Simulation summary

In the lab, CuGaO2 (R-3m) shows a band gap of 2.55 eV (powder, optical absorption). DD-r²SCANH with spin-orbit coupling predicts that 3R-CuGaO2 has a calculated band gap of 2.86 eV.
DFT (r2SCAN) predicts that La2MgSiO6 (No. 148) has a calculated band gap of 4.44 eV.
hybrid DFT (HSE06) gives Li3LaTi2Nb2O12 (Pn-3) a calculated band gap of 3.68 eV.
DFT (r2SCAN) gives Rh3Bi2 (No. 166) a calculated band gap of 0.00 eV.
r²SCAN+U gives Ba10HgPtV6O24 (P3m1) a calculated band gap of 0.91 eV.
As measured, BeO (wurtzite, P63mc) has a band gap of 10.6 eV. hybrid DFT (HSE06) predicts that BeO (No. 62) has a calculated band gap of 9.09 eV.
DFT (r2SCAN) predicts that FeNi2 (No. 65) has a calculated band gap of 0.00 eV.
hybrid DFT (HSE06) predicts that TlAgBi2Se4 (No. 166) has a calculated band gap of 0.77 eV.
In experiments on Sb2Te3 (tetradymite, R-3m), the band gap is 0.3 eV (298 K). hybrid DFT (HSE06) predicts that Sb2Te3 (No. 12) has a calculated band gap of 0.58 eV.
hybrid DFT (HSE06) gives NaAuO2 (No. 63) a calculated band gap of 2.98 eV.
rev-vdW-DF2 gives Ta2Pb2CS2 (R-3m) a calculated band gap of 0.00 eV.
DFT-PBEsol gives TiNb3O (No. 129) a calculated band gap of 0.00 eV.
hybrid DFT (HSE06) predicts that Li3PoF (No. 221) has a calculated band gap of 3.11 eV.
r²SCAN+rVV10 predicts that ZnGa2 (P-3m1) has a calculated band gap of 0.00 eV.
r²SCAN+U gives TiTaVO6 (No. 109) a calculated band gap of 1.07 eV.
DFT (r2SCAN) predicts that TiBeB (No. 194) has a calculated band gap of 0.00 eV.
G0W0 with spin-orbit coupling predicts that ScAsS4 (No. 2) has a calculated band gap of 3.11 eV.
DFT (r2SCAN) predicts that Tm3S4 (No. 12) (remark: 4f levels left out) has a calculated band gap of 0.00 eV.
hybrid DFT (HSE06) gives CuSbTe2 (No. 156) a calculated band gap of 0.81 eV.
Experiment gives Mg2GeO4 (spinel, Fd-3m) an optical gap of 5.1 eV (film, spectroscopic ellipsometry). DFT (r2SCAN) predicts that spinel Mg2GeO4 has a calculated band gap of 4.12 eV.
As measured, BiNiO3 (triclinic distorted perovskite, P-1) has a band gap of 1.1 eV (powder, soft X-ray emission and absorption). r²SCAN+U predicts that BiNiO3 (No. 146) has a calculated band gap of 0.92 eV.
hybrid DFT (HSE06) gives Be3PoTe2 (Imm2) a calculated band gap of 2.40 eV.
hybrid DFT (HSE06) gives TiSiO4 (No. 36) a calculated band gap of 3.61 eV.
hybrid DFT (HSE06) predicts that CuBe2AlTe4 (I-4) has a calculated band gap of 2.40 eV.
r²SCAN+rVV10 gives Zn2InAsSe2 (Imm2) a calculated band gap of 1.06 eV.
hybrid DFT (HSE06) predicts that PtSnS (No. 146) has a calculated band gap of 0.53 eV.
hybrid DFT (HSE06) predicts that Be3WN4 (No. 215) has a calculated band gap of 4.51 eV.
hybrid DFT (HSE06) gives Bi2Ge2O7 (P21/c) a calculated band gap of 4.77 eV.
DFT (r2SCAN) predicts that Li2BaY4Te6 (P3m1) has a calculated band gap of 0.00 eV.
hybrid DFT (HSE06) predicts that Ba3CoN3 (P63/m) has a calculated band gap of 0.32 eV.
hybrid DFT (HSE06) gives Li2Ni9Si3O16 (No. 8) a calculated band gap of 4.30 eV.
hybrid DFT (HSE06) gives YCrWO6 (No. 149) a calculated band gap of 3.81 eV.